DFT results

- HfZrSn$_{2}$Se$_{8}$, nanosheet, strained +1.5% along both in-plane axes: revPBE E$_{vac}$ − E$_{F}$ 5.69 eV
- trigonal lithium metaniobate, +0.8% uniaxial deformation along [11-20]: PBE a-axis lattice constant 5.192 angstrom, lattice parameter c 13.99 angstrom, theoretical density 4.487 g/cm3, ⟨d$_{NN}$⟩ 1.924 angstrom, minimum first-shell distance around Nb 1.880 angstrom, largest Nb–ligand distance in the first coordination shell 1.893 angstrom; vs experimental value: unstrained LiNbO3 (R3c): density 4.65 g/cm³ (single crystal, 298 K); unstrained LiNbO3 (ferroelectric R3c): a = 5.146, c = 13.859 Å (single crystal, hexagonal setting, single-crystal XRD)
- Ga3AlN2Sb2 in Cmm2: PBEsol average volume per atom 18.4 Å^3/atom
- monoclinic Sn$_{2}$PtS$_{3}$Se$_{3}$ in Cm, (001) plane strained biaxially by +1.6%: r2SCAN+rVV10 a-axis lattice constant 19.42 angstrom, b 3.762 angstrom, lattice parameter c 5.780 angstrom, theoretical density 6.021 g/cm3, ⟨d$_{NN}$⟩ 2.535 angstrom, minimum first-shell distance around Se 2.520 angstrom